Simulation summary

RbAlO2 [Fd-3m] / DFT-PBEsol / cell volume per atom 16.3 Å³/atom; vs experiment: volume 15.47 Å³/atom (diffraction)